First-principles data

In$_{2}$GeSiO$_{7}$ [Cm, no. 8] by PW91 → average electron effective mass 0.30 mₑ
Sb$_{2}$RuFeO$_{6}$ [Pmm2, no. 25] by PBEsol (remark: doubtful) → ρ 6.468 g/cm3, mean NN distance 1.952 Å, a-axis lattice constant 3.674 Å, unit-cell parameter b 7.459 Å, lattice parameter c 4.651 Å, average nearest-neighbor distance at the 8-coordinate Sb site 2.494 Å
Fe$_{2}$B$_{2}$O$_{5}$ [P$\bar{1}$, no. 2] by PBE+U → magnetic moment 0.44 μ_B/atom
Ge$_{2}$Si [Imma, no. 74], strained +2.25% in shear between [001] and [100] by LDA (remark: doubtful: the gap is so narrow that the bands may be inverted) → hole eff. mass (directional harmonic avg.) 0.102 mₑ
cubic perovskite CaTiO$_{3}$ by LDA → calculated smallest valence-to-conduction band gap at the same k-point 2.236 eV [experiment: CaTiO3 (orthorhombic perovskite, Pnma): smallest direct gap 3.5 eV (Gamma-Gamma, approximate)]
NbP [P6$_{3}$/mmc, no. 194] by PW91 → atomic volume 16.3 Å³/atom
Cd5S3Te2 [I-4m2] by PET-OMat-S (machine-learned potential) → atomic volume 29.9 Å³/atom
O3-type NaCoO$_{2}$, at 5 gigapascals by LDA (VWN) → average electron effective mass 1.07 mₑ
VMoSe$_{2}$Te$_{2}$ [P3m1, no. 156] by PBE+D3(BJ) → ρ 7.177 g/cm3, mean NN distance 2.570 Å, a-axis lattice constant 3.401 Å, lattice parameter c 12.93 Å, average nearest-neighbor distance at the 6-coordinate V site 2.580 Å
Ni$_{3}$Fe [Pmmn, no. 59], (001) plane strained biaxially by +3% by EAM (force field) → atomic volume 11.0 Å³/atom [experiment: unstrained Ni3Fe (Pm-3m): volume 11.14 Å³/atom (diffraction)]
ordered Hg$_{0.5}$Zn$_{0.5}$O [R3m, no. 160] by LDA → softest optical mode frequency at q = 0 (negative if unstable) 23.71 cm^-1
BeZn$_{2}$Se$_{3}$ [Immm, no. 71] by revPBE (remark: doubtful: it includes the strain energy of another functional's geometry) → ΔH$_{f}$ -0.26 eV atom⁻¹
rutile MnF2 [P42/mnm] by mBJ → magnetic moment 0.00 μ_B/atom
As$_{2}$S$_{3}$ [P$\bar{1}$, no. 2] by GLLB-SC → calculated smallest valence-to-conduction band gap at the same k-point 2.906 eV [experiment: As2S3 (phase not stated): smallest direct gap 2.8 eV (single crystal, absorption)]
Nb3W3PtAl [R3] by SevenNet-l3i5 (machine-learned potential) (remark: without LO-TO splitting) → highest Γ-point phonon frequency 306 cm^-1
Co$_{2}$Pd$_{3}$Ni$_{3}$Ge$_{8}$ [Pm, no. 6] by PBE → ΔH$_{f}$ -0.31 eV atom⁻¹
Sr2MgWO6 [I4/m], +2% biaxial strain in the (001) plane, other dimensions held by PET-OMat-S (machine-learned potential) → strain-induced change in total energy 8.634 meV atom⁻¹, average in-plane stress (tensile positive) 5.064 GPa
Ga2Al2B3As7 [I-4m2], +2.4% uniaxial strain along [100] by revTPSS → hole eff. mass (directional harmonic avg.) 0.208 mₑ
PtNiGeSi [P2$_{1}$/m, no. 11] by PBE → atomic volume 14.6 Å³/atom
ScBN2 [Pna21] by PET-OMAD-S (machine-learned potential) → Voigt–Reuss–Hill shear modulus 69.90 GPa, polycrystalline Young's modulus (Hill) 187.9 GPa, VRH Poisson's ratio 0.344, polycrystalline longitudinal elastic wave velocity v$_{l}$ 8.726 km/s, transverse wave speed c$_{T}$ in a polycrystalline solid 4.257 km/s, Debye temperature from elastic constants 684.0 K
ordered W$_{0.5}$Mo$_{0.5}$Se$_{2}$ [Pmma, no. 51], (100) plane strained biaxially by +3% by HSE06@PBE → calculated bandgap energy 1.14 eV [experiment: W0.5Mo0.5Se2 (monolayer, P63/mmc): optical gap 1.57 eV (monolayer, 300 K, photoluminescence)]
TaSn$_{3}$Se$_{8}$ [P2/m, no. 10], (010) plane strained biaxially by -1% by r2SCAN+D3(BJ) → atomic volume 25.4 Å³/atom
BaMg$_{2}$PAs [P4mm, no. 99] by PET-OMat-S+D3(BJ) (machine-learned potential) → C$_{11}$ 81.78 GPa, C$_{12}$ 11.70 GPa, C$_{13}$ 31.23 GPa, C$_{33}$ 60.20 GPa, C$_{44}$ -17.92 GPa
SnSi3 [P-4m2] by GFN1-xTB (tight binding) → bulk elastic modulus 80 GPa